DFT results

Compound	Symmetry	System	Method	Remark	Highest phonon wavenumber at q = 0 (without LO–TO splitting) [cm-1]	experiment
CoSi2	I4/mcm, No. 140	4.5 GPa	DFT-r2SCAN	without LO-TO splitting	457	-
antiferrodistortive SrTiO3	-	-	N12	without LO-TO splitting	822	SrTiO3 (cubic perovskite, Pm-3m): highest zone-centre phonon = 544 cm⁻¹ (single crystal, 300 K, infrared ellipsometry)
Sc4Ir2Au	R-3m, No. 166	-	DFT-PBEsol	without LO-TO splitting	273	-
ZrRuNiSi2	I-4m2	-	SevenNet-0 (machine-learned potential)	without LO-TO splitting	475	-
MgBe2S3	Cc, No. 9	-	PET-OMAD-S (machine-learned potential)	without LO-TO splitting	560	-
KNO3	R32	-	DFT-PBEsol	without LO-TO splitting	1364	-
Hg2ZnSe3	P3m1, No. 156	2 GPa	Stillinger-Weber (force field)	without LO-TO splitting	324	-
Mg3GeO	Pm-3m, No. 221	-	DFT-r2SCAN	without LO-TO splitting	430	-
RuCuAl	P4/nmm, No. 129	using the FeCuAl cell parameters	DFT-r2SCAN	without LO-TO splitting	363	-
RbPbSbCl6	P312, No. 149	1.5 GPa	DFT-r2SCAN	without LO-TO splitting	254	-
ordered In0.5Ga0.25Al0.25P	P3m1, No. 156	4 GPa	GAM	without LO-TO splitting	456	-
CSi7	R3, No. 146	-	DFT-PBEsol	doubtful: the cells may differ in a second way, such as a distortion that only some of them made, so their differences needn't come from the stated change; without LO-TO splitting	612	-
Cd2HgBe2Se5	R3m, No. 160	using the Cd2HgBe2S5 cell parameters	DFT-r2SCAN	without LO-TO splitting	610	-
Fe2NiSn	F-43m, No. 216	-	DFT-HSE06	without LO-TO splitting	230	-
CdV2Te4	C2/m, No. 12	-	DFT-r2SCAN	without LO-TO splitting	247	-
SrCa4CdSe6	C2/m, No. 12	-2.4% equibiaxial strain in (010)	DFT-r2SCAN	without LO-TO splitting	242	-
Ca2BiSb2	Immm	+2.4% biaxial strain in the (100) plane, other dimensions held	DFT-r2SCAN	without LO-TO splitting	164	-
Ba5In	P4/mmm, No. 123	+1.2% equibiaxial strain in (100)	HSE12	without LO-TO splitting	78	-
Sr2Ga2Si2PN5	P1	on the lattice of Sr2Al2Si2PN5	DFT-PBEsol	without LO-TO splitting	942	-
KMgCuS2	P2/c, No. 13	1.5 GPa	DFT-PBEsol	without LO-TO splitting	426	-
Ag3AuS2	R32, No. 155	-	PET-OMat-S (machine-learned potential)	without LO-TO splitting	339	-
zinc-blende MgSe	-	+1.5% equibiaxial strain in (111)	PET-MAD-S 1.6 (machine-learned potential)	without LO-TO splitting	269	-
TaNi5	F-43m, No. 216	-	DFT-r2SCAN	without LO-TO splitting	461	-
Mo3Al2Cu3	P-4m2, No. 115	-	PET-OMat-S (machine-learned potential)	without LO-TO splitting	323	-